First-principles data

Formula & Space group & Theory & Atomic volume [A^3/atom] & measured \\
\hline
trigonal ordered MgSe$_{0.5}$Te$_{0.5}$ & P3m1 & r2SCAN+D3(BJ) & 29.4 & - \\
NiAs-type SnCu & P63/mmc & r2SCAN meta-GGA & 18.6 & volume = 19.33 Å³/atom (diffraction) \\